formula & symmetry & case & method & remark & result & lab value \\
\hline
InB6N7 & No. 42 & - & r2SCAN+D3(BJ) & - & average volume per atom 9.8 Å3/atom & - \\
SnPtS2Se2 & No. 12 & - & PBE+D3(BJ) & - & E_f -0.46 eV atom⁻¹ & - \\
Mo2Se3Te & P3m1 & - & HSE06@PBE & - & calculated direct gap Eg,dir 1.539 eV & Mo2Se3Te (alloy, P63/mmc): optical gap 1.42 eV (1 layer, photoluminescence peak) \\
HfO & Fm-3m & on the lattice of HfC & DFT-LDA & without LO-TO splitting & highest optical phonon frequency at Γ 327 cm^-1 & - \\
HfFe2SnSb & I4mm & - & GGA-PBE & not the ground state & E_f 0.14 eV atom⁻¹ & - \\
HfPd2Te4Se2 & No. 156 & -0.8% equibiaxial strain in (0001) & PBE+D3(BJ) & - & average volume per atom 23.7 Å3/atom & - \\
NbW3S8 & No. 44 & - & rev-vdW-DF2 & - & E_f -1.03 eV atom⁻¹ & - \\
Sc4C2Ge & No. 160 & - & DFT-LDA & - & density of states within about 0.2 eV of the Fermi energy 0.500 states/eV per atom & - \\
HfSi2CGe2 & No. 156 & - & PET-MAD-S 1.6 (machine-learned potential) & - & shear modulus (VRH average) 37.39 GPa; Hill-averaged Young's modulus 100.1 GPa; elastic stiffness coefficient c11 176.6 GPa; elastic stiffness coefficient c12 69.08 GPa; elastic stiffness coefficient c13 66.23 GPa; elastic stiffness coefficient c33 174.6 GPa & - \\
Ni3Si & No. 221 & at the lattice parameters of Ni3Ge & GGA-PBEsol & doubtful & density of states within about 0.2 eV of the Fermi energy 0.484 states/eV per atom & - \\
Ta8CN7 & No. 6 & - & PET-MAD-S 1.6 (machine-learned potential) & - & E_f -0.87 eV atom⁻¹ & - \\
cubic CaCoO3 & - & - & revPBE & - & density of states within about 0.2 eV of the Fermi energy 0.656 states/eV per atom; spin polarisation of the electronic states near the Fermi level -76.42 %; largest on-site spin moment 1.787 μB & - \\